Q: What does r2SCAN give for a neutral zinc vacancy in La2Ni2Zn intermetallic (Immm) (vs. pure elements, 30 atoms/cell)?
A: The defect formation energy is 1.55 eV.

Q: What does HSE06 give for the (311) fcc Ag surface (slab thickness = 4.9 Å)?
A: The calculated energy gap is 0.00 eV.
Measurements on bulk Ag (Fm-3m) find a band gap of 0 eV (a metal, no gap).

Task: estimate the r²SCAN+rVV10 result for the (0001) surface of MnNi3 (P63/mmc) (8.1 Å film).
Answer: DOS within ~0.2 eV of EF 0.662 states/eV per atom, electron spin polarization in an energy window around EF -48.74 % and largest local magnetic moment (spin contribution) 3.900 μB

Q: What does optB88-vdW give for oxygen-site hydrogen (site 4 of 6) in P2WO8 (P-1) (substituted fraction x = 1/32) (remark: doubtful: it includes the strain energy of another functional's geometry)?
A: The ΔE_sub is 4.79 eV.

Task: estimate the r²SCAN+SOC result for ZrPd2Zn2 intermetallic (P4/mbm) (remark: doubtful).
Answer: DOS within ~0.2 eV of EF 0.601 states/eV per atom

Task: estimate the PBEsol result for CsK2CdF5 (cesium potassium cadmium fluoride) (Immm) (remark: doubtful).
Answer: hole effective mass (harmonic mean over directions) 1.892 m_e

Q: What does HSE06 give for a neutral tellurium self-interstitial in Cd3ZnSe2Te2 (Pmm2) (vs. pure elements, 32 atoms/cell)?
A: The defect formation energy is 1.69 eV.

Task: estimate the rSCAN result for a neutral Sn vacancy (site 2 of 8) in Sn8Si7C (P1) (32-atom cell, from the pure elements) (remark: doubtful: it includes the strain energy of another functional's geometry).
Answer: defect formation energy 1.59 eV

Q: What does PBEsol give for silver-site cadmium (site 1 of 3) in Ag2SnSe3 (silver tin selenide) (Fdd2) (substituted fraction x = 1/8)?
A: The ΔE_sub is -0.43 eV.

Q: What does r2SCAN give for the (11-20) ordered AlAs0.6Sb0.4 surface (R3m) (slab thickness = 4.1 Å)?
A: The surface energy γ is 0.57 J/m2.

Task: estimate the PET-OMat-S (machine-learned potential) result for the (001) facet of Ta3Mo intermetallic (P21/m) (slab thickness = 11.0 Å).
Answer: surface energy γ 2.66 J/m2

Q: What does PBEsol give for the (10-11) facet of Au2Sn3 intermetallic (R-3c) (slab thickness = 11.7 Å)?
A: The surface energy γ is 0.52 J/m2.

Task: estimate the r²SCAN+D3(BJ) result for tantalum-site cerium in Ta2O5 (tantalum oxide) (Cmmm) (substituted fraction x = 1/12) (remark: doubtful: it includes the strain energy of another functional's geometry).
Answer: ΔE_sub 2.25 eV

Task: estimate the rMS-RPBEl result for the (110) facet of TiTaMnIr intermetallic (F-43m) (slab thickness = 6.5 Å).
Answer: DOS within ~0.2 eV of EF 0.782 states/eV per atom

Q: What does r²SCAN+D3(BJ) give for a neutral silver vacancy (site 4 of 4) in AgAl intermetallic (I4mm) (supercell of 24 atoms, under aluminum-rich conditions)?
A: The defect formation energy is 0.83 eV.

Task: estimate the r2SCAN result for a neutral indium vacancy (next to 6 In and 6 Sn) in In7Sn2 intermetallic (P-31m) (supercell of 27 atoms, under indium-rich conditions) (remark: doubtful: it includes the strain energy of another functional's geometry).
Answer: defect formation energy 0.01 eV

Task: estimate the r2SCAN result for copper-site iron in AgCu4 intermetallic (C2/m) (substituted fraction x = 1/24).
Answer: cell length a 8.272 Å, lattice parameter b 3.694 Å, unit-cell parameter c 5.851 Å, mean dopant-site bond length (CN = 12) 2.622 Å and volume change per atom 0.402 %

Q: What does HSE03 give for manganese-site molybdenum (11-fold site) in Mn5FeGe3 (manganese iron germanide) (P63/mcm) (substituted fraction x = 1/20)?
A: The DOS within ~0.4 eV of EF is 0.365 states/eV per atom, the electron spin polarization in an energy window around EF is -37.48 %, the total spin moment per cell is 74.11 μB and the largest local magnetic moment (spin contribution) is 3.613 μB.

Task: estimate the LDA result for the (100) surface of Cs2ZnSnTe4 (I-42m) (13.5 Å film).
Answer: valence band maximum below the vacuum level 5.32 eV

Task: estimate the HSE06 result for germanium-site silver in ZrGeO4 (I41/a) (substituted fraction x = 1/4).
Answer: ΔE_sub 8.66 eV

Task: estimate the N12 result for Mg4Cu2Zn intermetallic (R-3m).
Answer: average volume per atom 17.2 Å³ per atom

Q: What does HISS give for TiTaGe (titanium tantalum germanide) (I4/mmm)?
A: The DOS within ~0.4 eV of EF is 0.389 states/eV per atom.

Q: What does SevenNet-0 (machine-learned potential) give for silicon-site nickel in chalcopyrite CdSiAs2 (I-42d) (substituted fraction x = 1/10)?
A: The ΔE_sub is 0.99 eV.

Q: What does PET-MAD-S 1.6 (machine-learned potential) give for Ca5InGa2 intermetallic (I4/mcm)?
A: The formation energy is -0.48 eV/atom.